Task: estimate the DFT-r2SCAN result for Cl substituting for Se (next to 2 Hf and 1 Te) in a sheet of HfTeSe4 (1 in 24).
Answer: lattice parameter along the a axis 3.891 angstrom, b lattice parameter 6.847 angstrom, thickness excluding van der Waals radii 3.188 angstrom, average distance from the impurity site to the 3 nearest atoms 2.809 angstrom and relative change in area per atom 1.357 %

Task: estimate the DFT-r2SCAN result for a silicon atom occupying a ruthenium lattice site in triclinic Ba2LaRuO6 (barium lanthanum ruthenium oxide) [P-1] (1 in 4) (remark: not the ground state).
Answer: lattice parameter along the a axis 6.000 angstrom, b lattice parameter 5.998 angstrom, c-axis lattice parameter 6.001 angstrom, average distance from the impurity site to the 6 nearest atoms 1.850 angstrom and change in cell volume per atom -2.200 %

Task: estimate the rVV10 result for AsS<sub>2</sub> [P2<sub>1</sub>, #4].
Answer: lattice parameter along the a axis 7.211 angstrom, b lattice parameter 10.07 angstrom, c-axis lattice parameter 7.954 angstrom and conventional unit cell angle β 106.1 °
In the lab, it shows a = 7.916, b = 9.937, c = 7.118 Å (on the paper's own axes).

Task: estimate the DFT-PBEsol result for SrMgZn<sub>2</sub> [R-3m, #166].
Answer: lattice parameter along the a axis 4.581 angstrom, c-axis lattice parameter 16.26 angstrom, crystallographic density D<sub>x</sub> 4.093 g/cc, average nearest-neighbour interatomic distance 2.817 angstrom and shortest interatomic distance 2.689 angstrom

Task: estimate the DFT-r2SCAN result for substitutional Ir on the Co site in CoGaGe [Pnma, #62] (substituted fraction x = 1/8).
Answer: lattice parameter along the a axis 7.847 angstrom, b lattice parameter 4.038 angstrom, c-axis lattice parameter 5.610 angstrom, average distance from the impurity site to the 10 nearest atoms 2.582 angstrom and change in cell volume per atom 2.963 %

Task: estimate the r2SCAN+rVV10 result for PbSnS<sub>3</sub> [Pnma, #62].
Answer: lattice parameter along the a axis 8.777 angstrom, b lattice parameter 3.812 angstrom and c-axis lattice parameter 14.06 angstrom
In experiments on it, a = 8.738, b = 3.792, c = 14.052 Å (diffraction, on the paper's own axes).

Q: What does DFT-r2SCAN give for Te substituting for I in Cs2LiCrI6 [P-3m1] (1 in 18)?
A: The lattice parameter along the a axis is 8.214 angstrom, the c-axis lattice parameter is 7.011 angstrom, the average distance from the impurity site to the 2 nearest atoms is 2.810 angstrom and the change in cell volume per atom is 0.201 %.

Task: estimate the DFT-r2SCAN result for substitutional Pb on the Ag site in CsAgTeS<sub>3</sub> [P2<sub>1</sub>/c, #14] (substituted fraction x = 1/4).
Answer: lattice parameter along the a axis 7.954 angstrom, b lattice parameter 10.95 angstrom, c-axis lattice parameter 9.223 angstrom, average distance from the impurity site to the 4 nearest atoms 2.865 angstrom and change in cell volume per atom 4.065 %

Q: What does DFT-r2SCAN give for Pd<sub>2</sub>B [Pnnm, #58]?
A: The lattice parameter along the a axis is 4.714 angstrom, the b lattice parameter is 5.124 angstrom and the c-axis lattice parameter is 3.152 angstrom.
Measurements on it find a = 4.692, b = 5.127, c = 3.11 Å (diffraction, on the paper's own axes).

Q: What does DFT-r2SCAN give for CaLaSi<sub>2</sub> [Cmcm, #63]?
A: The lattice parameter along the a axis is 4.565 angstrom, the b lattice parameter is 13.17 angstrom, the c-axis lattice parameter is 6.620 angstrom, the crystallographic density D<sub>x</sub> is 3.925 g/cc, the average nearest-neighbour interatomic distance is 2.768 angstrom and the shortest interatomic distance is 2.412 angstrom.

Task: estimate the DFT-r2SCAN result for substitutional Zn on the Hf site in cubic Hf<sub>3</sub>N<sub>4</sub> [I-43d, #220] (4.17% Zn-doped).
Answer: lattice parameter along the a axis 6.707 angstrom, average distance from the impurity site to the 8 nearest atoms 2.381 angstrom and change in cell volume per atom -0.019 %

Task: estimate the DFT-PBEsol result for substitutional Ba on the Ce site in KCeS<sub>2</sub> [R-3m, #166] (substituted fraction x = 1/7).
Answer: lattice parameter along the a axis 4.199 angstrom, c-axis lattice parameter 21.69 angstrom, average distance from the impurity site to the 6 nearest atoms 3.060 angstrom and change in cell volume per atom 2.469 %